BaMgAl3 (I-4m2) was studied in HSE06 (remark: without LO-TO splitting), where its ω_max(Γ) equals 316 cm^-1. Within r2SCAN, W4BC (P2/c) is found to have an average volume per atom of 12.8 Å³/atom. Pt2TiS2Se4 (P3m1) was studied in rev-vdW-DF2, where its formation energy equals -0.68 eV atom⁻¹. Within HSE06+D3(BJ), C12H16HgN2S8 (C2/m) is found to have a calculated electronic band gap of 2.25 eV. Cd5Y4La (P4/mmm) was studied in r2SCAN, where its average volume per atom equals 26.9 Å³/atom. Within r2SCAN, CuK2C2O6 (Fdd2) (P = 3 GPa) is found to have a highest spin magnetic moment among all atomic sites of 0.667 Bohr magnetons. Nb5Mo3 (P4/mmm) (at 20 GPa) was studied in r2SCAN (remark: doubtful: the k-mesh, or the interpolation on it, may be too coarse), where its average DOS within approximately ±0.2 eV of the Fermi level equals 0.673 states/eV per atom. Within HSE06, Na2SrS2 (P-3m1) (in the SrAg2S2 lattice) is found to have a calculated electronic band gap of 4.37 eV. Within PBEsol, Al3In3P5Sb (P3m1) (+1.5% equibiaxial strain in (10-10)) is found to have a calculated electronic band gap of 0.00 eV. RhZrLiSi (F-43m) was studied in r2SCAN, where its average volume per atom equals 14.7 Å³/atom. Within r2SCAN, Cr4AgCdSe8 (F-43m) is found to have an average DOS within approximately ±0.4 eV of the Fermi level of 0.303 states/eV per atom, a spin polarisation of the electronic states near the Fermi level of 47.31 %, a G_VRH of 18.39 GPa, a modulus of elasticity (Hill average) of 50.83 GPa, an elastic stiffness constant C11 of 91.76 GPa and an elastic stiffness constant C12 of 62.02 GPa. WGe2 (P6222) was studied in LDA, where its formation energy equals 0.04 eV atom⁻¹. Within r2SCAN, NbLu3O7 (Pnma) (in the La3NbO7 lattice) is found to have a calculated electronic band gap of 3.37 eV. Experimentally, unstrained NbLu3O7 (alloy, Fm-3m) has a band gap of 3.8 eV (absorption edge in optical transmission). Within HSE06, CuBaSbTe3 (P2_1/m) is found to have an average volume per atom of 32.8 Å³/atom. Within PBEsol, U3O8 (P-62m) is found to have an average volume per atom of 14.8 Å³/atom. In experiments on U3O8 (C222), the volume is 15.08 Å³/atom (diffraction). BiSnIn (Pnma) (+1.5% equibiaxial strain in (010)) was studied in MACE-MPA-0 (machine-learned potential), where its strain energy Es equals 2.364 meV atom⁻¹ and its half-trace of the in-plane stress tensor (compression negative) equals 0.836 GPa. Within r2SCAN, CaRbSbBr6 (P-31m) is found to have an average volume per atom of 38.0 Å³/atom. Within HSE06, ZnSrF4 (I4_1/a) is found to have a calculated minimum direct band gap of 7.564 eV and a median ħω of optical transitions of 16.26 eV. ZnCdS2 (P4/mmm) (in the CdZnSe2 lattice) was studied in PBEsol, where its average nearest-neighbor distance equals 2.738 angstrom and its mean distance d_avg of the 6 nearest atoms from the S site equals 2.739 angstrom. Within r2SCAN, Ba5B3O9F (Cm) is found to have an average volume per atom of 17.4 Å³/atom. When Ba5B3O9F (Pnma) is measured, the volume is 16.12 Å³/atom (293 K, diffraction). Sn3Ti2S5Se5 (Cm) (+3% equibiaxial strain in (001)) was studied in PET-OMat-S+D3(BJ) (machine-learned potential), where its strain energy Es equals 13.99 meV atom⁻¹ and its half-trace of the in-plane stress tensor (compression negative) equals 3.274 GPa. Within r2SCAN, Ca2Ti2O5 (P4/mmm) is found to have a lattice constant a of 3.874 angstrom, a c-axis length of 7.250 angstrom, a mass density of 3.905 g/cc and an average nearest-neighbor distance of 2.091 angstrom. Within r²SCAN-L, AlB3N3P (P-6m2) is found to have a median ħω of optical transitions of 5.185 eV. Within r2SCAN, CsRbF4 (I41/amd) is found to have a formation energy of -1.87 eV atom⁻¹.